Calculated properties

| Formula | Space group | System | Theory | Result | experiment |
|---|---|---|---|---|---|
| NaIO3 | R3c | - | G0W0 with spin-orbit coupling | calculated Eg 4.9 eV | - |
| rhombohedral CdCaO₂ | R3̄m, no. 166 | - | HSE06 | calculated Eg 3.4 eV | Cd0.5Ca0.5O (alloy, Fm-3m): optical gap 2.83 eV |
| orthorhombic ZnSb₂ | Pna2₁, no. 33 | - | strained cells' stresses (r2SCAN+rVV10) | longitudinal elastic constant supplied to AMSET 80 GPa | - |
| rhombohedral La₆PoO₁₂ | R3̄, no. 148 | - | r²SCAN | calculated density 6.52 g/cc; E_hull (compound itself excluded from the hull) -58 meV atom⁻¹; atomization energy per atom 6.31 eV/atom | - |
| NaTi2BrCl8 | P21/m | - | r2SCAN+U+rVV10 | calculated Eg 2.1 eV | - |
| tetragonal Al₃Mg | P4/mmm, no. 123 | spin-orbit: if heavy | r2SCAN with the coupling to phonons | γ (r2SCAN, with SOC correction if any) 5.02 mJ/(mol K²) | - |
| hexagonal CuLi₂Sb | P6₃/mmc, no. 194 | - | r²SCAN | calculated Eg 0.0 eV | - |
| RuO2 | P42/mnm | - | r²SCAN | maximum local magnetic moment 0.75 μB; magnetization 0.00 T; Fermi-level spin polarization magnitude 0.00 %; min(E_non-FM) − EFM -32 meV per magnetic atom | - |
| L10 HgPt | - | (1 1 1) slab | PBEsol | E_surf 1.1 J m⁻² | - |
| monoclinic Bi₂AgMg₂ | C2/m, no. 12 | - | r2SCAN+rVV10 | shear modulus 12 GPa; tensile modulus 33 GPa | - |
| Ta4CoSi | P4/mcc | - | r²SCAN | atomic volume 16 Å3/atom | - |
| GaSn2Br5 | I4/mcm | - | r2SCAN+rVV10 | calculated density 4.99 g/cc; E_hull (compound itself excluded from the hull) 45 meV atom⁻¹; atomization energy per atom 2.91 eV/atom | - |
| wolframite-type GaTaO4 | P2/c | - | G0W0 from r2SCAN | Nv*K* (electrons, G_0W_0) 2.1; G₀W₀ conduction-band effective mass in the light-mass direction 0.62 m0; largest principal electron effective mass (G₀W₀) 1.52 m0; assured electron complexity factor (G0W0) 2; assured electron density-of-states effective mass (G0W0) 1.55 m0 | - |
| Y6TaO12 | R-3 | - | r²SCAN | formation energy -3.7 eV/atom | - |
| CaTiNiPtBi2 | I212121 | - | r²SCAN | calculated density 9.64 g/cc; E_hull (compound itself excluded from the hull) 90 meV atom⁻¹; atomization energy per atom 4.22 eV/atom | - |
| antifluorite Mg2Sn | Fm-3m | - | r²SCAN | bulk modulus K 46 GPa | bulk modulus 41.66 GPa (298 K, adiabatic) |